crystal; space group; system; theory; remark; result; lab value
tetragonal NiFe₂Mn; I4/mmm; -; HISS; -; "density of states within about 0.2 eV of the Fermi level 0.524 states/eV per atom; spin polarisation near the Fermi level -64.32 %; largest spin moment on one atom 3.747 μB"; -
SnSiO4; P63mc; -; MACE-MPA-0 (machine-learned potential); -; volume 22.9 Å³/atom; -
orthorhombic PtEr; Pnma; -; r2SCAN meta-GGA; -; volume 21.6 Å³/atom; -
tetragonal GaZn₂CaSi; I-4m2; (100) facet, 4.0 Å film; DFT-LDA; doubtful; density of states within about 0.2 eV of the Fermi level 0.433 states/eV per atom; -
monoclinic GaNi₂S₃; Cc; Vac_S (q = 0) (site 3 of 3), 36-atom cell; r2SCAN meta-GGA; -; "mean outward shift of the defect site's first shell of neighbours -0.602 Å; largest shift of a host atom 0.664 Å"; -
tetragonal SnPt₄Sc₅; P4/mmm; Hf_Sc (site 3 of 3), 1 in 20; optB88-vdW; -; density of states within about 0.4 eV of the Fermi level 0.716 states/eV per atom; -
tetragonal Ag₂Ta₃; I4/mmm; (110) facet, 9.5 Å film; DFT (PBEsol); -; density of states within about 0.2 eV of the Fermi level 0.610 states/eV per atom; -
tetragonal MnCr₄AgSe₈; I-4m2; -; r2SCAN meta-GGA; -; "density of states within about 0.4 eV of the Fermi level 0.263 states/eV per atom; spin polarisation near the Fermi level 68.15 %; largest spin moment on one atom 4.297 μB"; -
Hf4MoPd; P4/mmm; (101) surface, 9.4 Å film; rMS-RPBEl; -; theoretical band gap 0.00 eV; -
orthorhombic AlGa₂N₂P; Imm2; (100) facet, 8.5 Å film; r2SCAN meta-GGA; -; surface energy 1.06 J/m2; -
triclinic Cu₃K₂Ge₅O₁₄; P-1; In_Ge (site 3 of 3), 1 in 5; r2SCAN+rVV10; doubtful: the moment doesn't fit the electron count, so bands are partly filled on this k-mesh; "theoretical widest gap near the Fermi level 0.702 eV; theoretical gap between filled and empty levels 0.000 eV"; -
Hf4Zr2MnZn5; Cm; -; DFT (PBEsol); -; formation energy -0.23 eV/atom; -
tetragonal ScB₄; P4/mbm; (100) facet, 3.5 Å film; DFT (PBEsol); -; work function 4.28 eV; -
tetragonal NiPd₃Ca₂As₄; P-4m2; Niᵢ (q = 0), 30-atom cell, from the pure elements; DFT (PBEsol); -; formation energy 0.89 eV; -
cubic Pt₃V; Pm-3m; -; PBEsol+SOC; -; "density of states within about 0.4 eV of the Fermi level 1.028 states/eV per atom; largest spin moment on one atom 1.378 μB; largest orbital moment on one atom, in size 0.033 μB"; Pt3V (phase not stated): ordered moment = 1 μB (for V, 1.7 K, atomically ordered)
monoclinic TaHf₂Mg₃N₆; C2/m; (100) facet, 19.9 Å film; v2-sregTM; -; density of states within about 0.2 eV of the Fermi level 0.167 states/eV per atom; -
hexagonal Pb₂KC₂O₆F; P6₃/mmc; -; r2SCAN+D3(BJ); -; volume 13.9 Å³/atom; volume = 14.12 Å³/atom (296 K, diffraction)
hexagonal Cu₃Sc₃SiGe₂; P-62m; (10-10) facet, 11.1 Å film; r2SCAN meta-GGA; -; theoretical band gap 0.00 eV; -
Li3WO3F3; R3; -; PET-MAD-S 1.6 (machine-learned potential); -; bulk modulus 66 GPa; -
V2Al3; P4132; (001) surface, 8.3 Å film; DFT-LDA; doubtful: it includes the strain energy of another functional's geometry; surface energy 1.99 J/m2; -
alpha-silver aluminate; -; Ni_Al, 14.3% Ni; HSE06 hybrid DFT; -; "theoretical widest gap near the Fermi level 2.077 eV; theoretical gap between filled and empty levels 0.000 eV; net spin moment of the cell 1 μB; largest spin moment on one atom 1.306 μB"; undoped AgAlO2 (3-layer polytype, R-3m): band gap = 3.2 eV (powder, diffuse reflectance)
monoclinic ZrTl₄Te₄; C2/m; -; DFT (PBEsol); -; volume 32.2 Å³/atom; -
LaCo2; P6/mmm; (11-20) surface, 7.8 Å film; AM05; doubtful: it includes the strain energy of another functional's geometry; surface energy 1.84 J/m2; -
RhAsTe; P213; (001) surface, 12.3 Å film; OFR2; -; theoretical smallest direct gap 0.242 eV; -